intermetallic Pt3In (space group Pm-3m), using the Pt3Ag cell parameters / MACE-MPA-0 (machine-learned potential) / bulk modulus 235 GPa
Hg2BrI (space group I4mm), (110)-plane biaxial strain: +2% / SevenNet-0 (machine-learned potential) / energy relative to the unstrained cell 2.581 meV/atom / mean in-plane stress, positive in tension 0.500 GPa
niobium titanium oxide Nb3TiO8 (space group C2/m) / GGA-PBE / computed band gap 0.00 eV
aluminum hafnium zirconium carbide Al4HfZrC5 (space group R3m), (11-20)-plane biaxial strain: -3% / SevenNet-l3i5 (machine-learned potential) / volume 11.5 Å³ per atom
vanadium ruthenium silicide VRuSi (space group F-43m) / r²SCAN / density of states within about 0.2 eV of the Fermi level 1.508 states/eV per atom / mean Fermi velocity 2.379 10⁵ m/s
silver bismuth selenide AgBiSe2 (space group P4/mmm) / GGA-PBE / lattice constant a 4.202 Å / lattice constant c 5.761 Å / density 7.751 g/cm³ / mean distance to the nearest neighbour 2.880 Å [measured: AgBiSe2 (P-3m1): density 7.95 g/cm³ (300 K, X-ray density)]
SiCoGe (space group P-62m) / GGA-PBEsol / density of states within about 0.2 eV of the Fermi level 0.706 states/eV per atom
intermetallic Mg9GdPb4 (space group I4/mcm) / PBE+U / lattice constant a 9.876 Å / lattice constant c 15.09 Å
GeSi2N4 (space group Pm), -1% biaxial strain in the (100) plane / GGA-PBEsol / mean electron effective mass 0.42 electron masses
Mg2HgSeTe2 (space group I-4m2), (001)-plane biaxial strain: +3.6% / PET-MAD-S 1.6 (machine-learned potential) / volume 32.3 Å³ per atom
intermetallic Ag3CuIn4 (space group Pmm2), (001)-plane biaxial strain: -0.75% / GGA-PBE / density of states within about 0.2 eV of the Fermi level 0.376 states/eV per atom
intermetallic TaRuCoAl (space group P4mm), 4 GPa / GGA-PBEsol / lowest optical phonon at the zone centre (negative if imaginary) 147.7 cm⁻¹
La3Ta2N3O4 (space group I-4m2) / GGA-PBE (remark: doubtful: it includes the strain energy of another functional's geometry) / formation energy -2.31 eV per atom
GeSn3O8 (space group Pmmm) / GGA-PBE / hole mass (harmonic mean over directions) 1.596 m_e
titanium oxide TiO2 (space group P3_221) / PW91 (remark: without LO-TO splitting) / highest zone-center phonon frequency 967 cm⁻¹ [measured: TiO2 (rutile, P42/mnm): highest zone-centre phonon 826 cm⁻¹ (single crystal, B2g mode)]
niobium phosphide NbP (space group I4_1md), (001)-plane biaxial strain: -0.5% / GGA-PBEsol / strain normal to the (001) plane 0.630 %
TiVO4 (space group P21/c), -2.4% uniaxial strain along [100] / GGA-PBE / volume 10.3 Å³ per atom
GeSiN2 (space group P-6m2) / optB88-vdW (remark: doubtful: it includes the strain energy of another functional's geometry) / formation energy 0.20 eV per atom
anatase HfO2 (space group I41/amd) / vdW-DF-C09 / computed smallest direct gap 4.575 eV [measured: HfO2 (monoclinic, P21/c): smallest direct gap 5.61 eV (powder, 300 K, diffuse reflectance)]
magnesium mercury selenide Mg2Hg3Se5 (space group Imm2) / SevenNet-l3i5 (machine-learned potential) / bulk modulus 42 GPa
AlIn2GaN2As2 (space group P2) / GGA-PBE / volume 19.2 Å³ per atom
potassium telluride K2Te3 (space group Pnma), (001)-plane biaxial strain: +0.75% / GGA-PBEsol / lattice constant a 16.17 Å / lattice constant b 10.22 Å / lattice constant c 4.404 Å / density 4.207 g/cm³ / mean distance to the nearest neighbour 3.109 Å / shortest distance from K to its first shell of neighbours 3.489 Å [measured: K2Te3 (Pnma): a = 15.938, b = 10.097, c = 4.686 Å (diffraction, on the paper's own axes)]
tantalum niobium nitride Ta2Nb3N5 (space group P-6m2), (0001)-plane biaxial strain: -0.75% / GGA-PBE / lowest optical phonon at the zone centre (negative if imaginary) 90.77 cm⁻¹
PbSiGe2 (space group P-4m2), +2.4% strain along the [100] axis, no transverse cell relaxation / DFT-LDA (remark: doubtful) / density of states within about 0.2 eV of the Fermi level 0.052 states/eV per atom